Simulation summary

Zr2N2ClBr in No. 25, (001)-plane biaxial strain: +1.6%
functional: PBE+D3(BJ)
calculated electronic band gap: 1.68 eV

InGaZnO4 in No. 160, -1.5% strain along the [11-20] axis, no transverse cell relaxation
functional: PBEsol
calculated electronic band gap: 1.17 eV
experiment: unstrained InGaZnO4 (R-3m): band gap = 3.27 eV (powder, optical gap)

SrGa2Al2 in Imm2
functional: r2SCAN
calculated electronic band gap: 0.00 eV

HfZr2Ti3N6 in No. 156, (11-20)-plane biaxial strain: +1%
functional: LDA
calculated electronic band gap: 0.00 eV

Sc2GaN3 in P-3m1, -2.25% biaxial strain in the (0001) plane
functional: vdW-DF-C09
calculated electronic band gap: 0.69 eV

TiGeO4 in No. 31
functional: MS2
calculated electronic band gap: 1.94 eV

rock-salt CaS in Fm-3m, at 2 GPa
functional: LDA
calculated electronic band gap: 2.09 eV
experiment: CaS (Fm-3m) at ambient pressure: band gap = 4.4 eV (indirect)

InGaAl2N4 in No. 6, -0.75% uniaxial strain parallel to [100]
functional: PBEsol
calculated electronic band gap: 1.69 eV

HfZrCrN3 in No. 156, +1.5% uniaxial strain parallel to [1-100]
functional: HSE06
calculated electronic band gap: 0.00 eV

GeBi2Sb2Se7 in P-3m1
functional: LDA
calculated electronic band gap: 0.00 eV

PbTiO3 in Amm2
functional: GW (G0W0 from PBE)
calculated electronic band gap: 3.61 eV

InAl2As3 in P3m1
functional: r2SCAN
calculated electronic band gap: 1.40 eV